1. Mo2SSe3 (P3m1): r2SCAN (remark: doubtful: it includes the strain energy of another functional's geometry) E_form -0.78 eV/atom
2. zinc-blende BP (F-43m): PBE (remark: doubtful: it includes the strain energy of another functional's geometry) E_form -0.43 eV/atom [experimental value: formation enthalpy = -115.5 kJ/mol (298 K, fluorine combustion calorimetry)]
3. trigonal Bi6TeSe5 (P3m1): rVV10 (remark: doubtful: it includes the strain energy of another functional's geometry) E_form -0.28 eV/atom
4. rhombohedral CuAl5 (R-3c): LDA (remark: doubtful: it includes the strain energy of another functional's geometry) E_form 0.03 eV/atom
5. CuSbTe2 (R-3m): r2SCAN E_form -0.01 eV/atom
6. monoclinic Pt2GeSi (P2_1/m): SCAN (remark: doubtful: it includes the strain energy of another functional's geometry) E_form -0.72 eV/atom
7. trigonal SrAlGeH (P3m1): PBE E_form -0.50 eV/atom
8. MoSi2-type AlAu2: PBE E_form -0.32 eV/atom [experimental value: AlAu2 (γ): formation enthalpy = -104.7 kJ/mol]
9. orthorhombic W2S3Te (Imm2): PET-MAD-S 1.6 (machine-learned potential) (remark: doubtful: it includes the strain energy of another functional's geometry) E_form -0.69 eV/atom
10. tetragonal Cs3Na2Br5 (I4/mmm): r2SCAN E_form -1.92 eV/atom
11. Ga4NP2Sb (P-4m2): PET-OMAD-S (machine-learned potential) E_form -0.18 eV/atom
12. orthorhombic chromium(III) vanadate (CrVO4) (Cmmm), Cmmm starting structure: rSCAN (remark: doubtful: it includes the strain energy of another functional's geometry) E_form -2.44 eV/atom
13. rhombohedral Pb2SSe (R-3m), initial symmetry R-3m: PBE E_form -0.55 eV/atom
14. rhombohedral GeHfCSn (R3m): r2SCAN E_form 0.44 eV/atom
15. tetragonal HfSnO4 (P-4m2): WC (remark: doubtful: it includes the strain energy of another functional's geometry) E_form -2.61 eV/atom
16. tetragonal AgSn2 (I4/mmm): PBE E_form 0.04 eV/atom
17. orthorhombic BaSrCa2Sn2 (Pmn2_1): PBEsol E_form -0.72 eV/atom
18. rock-salt TaC (Fm-3m): PBEsol E_form -0.67 eV/atom [experimental value: formation enthalpy = -144.1 kJ/mol (compiled thermochemical value)]
19. orthorhombic Rb2VPAs (Immm): PBEsol E_form -0.11 eV/atom
20. hexagonal TaMo3Te8 (P-6m2): vdW-DF-cx (remark: doubtful: it includes the strain energy of another functional's geometry) E_form -0.27 eV/atom
21. trigonal PtSeTe (P-3m1), P-3m1 site ordering, fraction of unlike pairs = 25%: PET-OMAD-S (machine-learned potential) (remark: doubtful: it includes the strain energy of another functional's geometry) E_form -0.37 eV/atom
22. orthorhombic W3TeO12 (Pmmm): r2SCAN (remark: doubtful: it includes the strain energy of another functional's geometry) E_form -1.89 eV/atom
23. PtNi3SnSi (P3m1): PBEsol E_form -0.35 eV/atom
24. CaLaC12 (P4/mmm): LDA (remark: doubtful: it includes the strain energy of another functional's geometry) E_form 1.63 eV/atom
25. Ta5N6 (P63/mcm): WC (remark: doubtful: it includes the strain energy of another functional's geometry) E_form -1.27 eV/atom
26. SnReS4, sheet: PET-OMat-S (machine-learned potential) E_form -0.19 eV/atom
27. trigonal silver aluminium oxide (AgAlO2) (P3m1): MACE-MPA-0 (machine-learned potential) E_form -1.71 eV/atom
28. orthorhombic NbW2MoS8 (Pmm2): PET-OMat-S (machine-learned potential) (remark: doubtful: it includes the strain energy of another functional's geometry) E_form -0.88 eV/atom
29. monoclinic PdAu5Al6 (C2/m): PBEsol E_form -0.42 eV/atom
30. tetragonal Pb6SnSe7 (I4/mmm): PBE E_form -0.55 eV/atom
31. CdMnTe2 (Pmmm): PBEsol E_form -0.06 eV/atom
32. tetragonal Hf3Zr2O10 (I4/mmm): PBEsol E_form -3.58 eV/atom